crystal	space group	system	functional	remark	result	experiment
HfZrTiSe6	-	free-standing 2D crystal, ε_biax = +1.2% in plane	DFT (PBE)	-	energy relative to the unstrained cell 2.127 meV/atom; mean in-plane stress, positive in tension 0.885 N/m	-
TeO3	No. 167	at p = 15 GPa	DFT (PBE)	-	lattice constant a 4.762 Å; lattice constant c 13.10 Å; density 6.801 g/cm³; mean distance to the nearest neighbour 1.920 Å; shortest distance from Te to its first shell of neighbours 1.920 Å; longest distance from Te to its first shell of neighbours 1.920 Å	TeO3 (R-3c) at ambient pressure: a = 4.896, c = 13.022 Å (diffraction), density 5.08 g/cm³ (288 to 298 K)
ordered Hf0.5Zr0.25Ti0.25S2	No. 111	-	DFT (PBEsol)	doubtful	mean electron effective mass 0.57 electron masses	-
WMoSi4	C2/m	+4.5% shear strain between [001] and [010]	PET-OMAD-S (machine-learned potential)	-	energy relative to the unstrained cell 15.32 meV/atom; shear stress 8.180 GPa	-
HfPtSe4	No. 10	+1.2% isotropic strain within the (100) plane	PBE+D3(BJ)	-	energy relative to the unstrained cell 2.236 meV/atom; mean in-plane stress, positive in tension 1.357 GPa	-
Li2VSbO6	No. 83	-	DFT (PBEsol)	-	hole mass (harmonic mean over directions) 1.659 m_e	-
In2O3	No. 12	-	DFT (PBE)	-	mean distance from the In site to its first shell of neighbours 2.185 Å	-
IrCu	No. 123	-	DFT (PBEsol)	-	bulk modulus 260 GPa	-
Zr2CO	No. 166	at p = 7.5 GPa	SevenNet-l3i5 (machine-learned potential)	-	volume 12 Å³ per atom	-
TaWS3Se	-	sheet, -1% uniaxial strain in its plane, at right angles to a shortest lattice vector	DFT (PBEsol)	-	transverse strain in the plane 0.259 %	-
Sr2CaHf2O7	No. 107	at p = 3 GPa	DFT (PBE)	-	calculated band gap 3.6 eV	-
Hf4CN3	No. 47	-	DFT (PBE)	-	volume 12 Å³ per atom	-
PtNiSi	No. 216	-	DFT-LDA	-	volume 14 Å³ per atom	-
ScSnSe2I	No. 119	-	RPBE+SOC	-	volume 36 Å³ per atom	-
Si3Ge2Sn	No. 44	+1% (001) biaxial strain, out-of-plane dimension fixed	HSE06@PBE	-	calculated smallest direct gap 0.758 eV	-
YLuSi2O7	No. 5	-0.75% isotropic strain within the (001) plane	DFT (PBE)	-	mean electron effective mass 0.49 electron masses	-